Task: estimate the r²SCAN+D3(BJ) result for 2H-S<sub>2</sub>Ta (P6<sub>3</sub>/mmc) (-1.5% biaxial strain in the (0001) plane).
Answer: near-Fermi-level density of states (DOS, window half-width ≈ 0.2 eV) 0.726 states/eV per atom, strain energy E<sub>s</sub> 7.837 meV per atom and average in-plane normal stress (+ tensile, − compressive) -4.460 GPa

Q: What does DFT (PBEsol) give for Ir2In2B (Immm)?
A: The bulk modulus is 169 GPa.

Task: estimate the DFT (PBEsol) result for Cs2Rb3H5 (C2/m).
Answer: frequency of the lowest Γ-point optical mode (negative values denote imaginary frequencies) 23.37 cm-1, mean clamped-ion dielectric constant 3.075 and directionally averaged long-wavelength refractive index 1.754

When unstrained S2Ti (C2/m) is measured, the volume is 39.12 Å³/atom (diffraction).
Q: What does r²SCAN+D3(BJ) give for S<sub>2</sub>Ti (P6<sub>3</sub>mc) (+1.6% biaxial strain in the (0001) plane)?
A: The average volume per atom is 19.9 A^3/atom.

Q: What does PBEsol+D3 give for AgAsCa<sub>2</sub> (Fm-3m)?
A: The average volume per atom is 22.7 A^3/atom.

Task: estimate the r²SCAN+rVV10 result for NbNiPt<sub>2</sub> (Pmmn).
Answer: calculated band gap 0.00 eV

Q: What does vdW-DF-C09 give for Al<sub>3</sub>Ba<sub>2</sub>Sn (Pmm2)?
A: The near-Fermi-level density of states (DOS, window half-width ≈ 0.2 eV) is 0.536 states/eV per atom.

Q: What does PET-OMAD-S (machine-learned potential) give for orthorhombic Ga3AlPBi3 (Pmm2, no. 25)?
A: The bulk modulus is 47 GPa.

Task: estimate the DFT (r2SCAN) result for Al<sub>2</sub>InN<sub>6</sub>Sc<sub>3</sub> (P-3m1).
Answer: electron band mass 0.50 m₀

In the lab, unstrained MgN2Si (wurtzite-derived orthorhombic, Pna21) shows a highest zone-centre phonon of 1026 cm⁻¹ (powder, Raman).
Task: estimate the DFT (r2SCAN) result for orthorhombic MgN<sub>2</sub>Si (Pna2<sub>1</sub>) (+1.6% biaxial strain in the (001) plane) (remark: without LO-TO splitting).
Answer: ω<sub>max</sub>(Γ) 958 cm-1

Experiment gives Si (Cmcm) a smallest direct gap of 1.39 eV (powder, optical absorption edge).
Q: What does hybrid DFT (HSE06) give for open-framework Si (Si24) (Cmcm)?
A: The calculated direct band gap is 1.145 eV.

Task: estimate the HSE12s result for Ti6MoWGe4 (C2/m).
Answer: near-Fermi-level density of states (DOS, window half-width ≈ 0.4 eV) 0.572 states/eV per atom

Task: estimate the r²SCAN+D3(BJ)-ATM result for GeSi<sub>2</sub>Ti<sub>3</sub>Zn<sub>6</sub> (C2/m).
Answer: near-Fermi-level density of states (DOS, window half-width ≈ 0.4 eV) 0.313 states/eV per atom and formation energy referenced to the P4/mmm phases of TiZn<sub>2</sub>Si and TiZn<sub>2</sub>Ge 1.256 meV per atom

Q: What does DFT (r2SCAN) give for NiO<sub>2</sub>Sb (C222<sub>1</sub>) (+3% uniaxial strain along [100], other dimensions held)?
A: The near-Fermi-level density of states (DOS, window half-width ≈ 0.2 eV) is 0.111 states/eV per atom, the spin polarization P close to the Fermi level is -65.94 %, the maximum local spin moment is 1.064 μ_B, the strain energy E<sub>s</sub> is 4.714 meV per atom and the σ (uniaxial, tension positive) is 3.567 GPa.

Q: What does DFT (r2SCAN) give for AlAsGa<sub>3</sub>N<sub>3</sub> (Cm)?
A: The average volume per atom is 13.5 A^3/atom.

Task: estimate the PBEsol+D3(BJ) result for CdPbSTe (P3m1).
Answer: electron band mass 0.36 m₀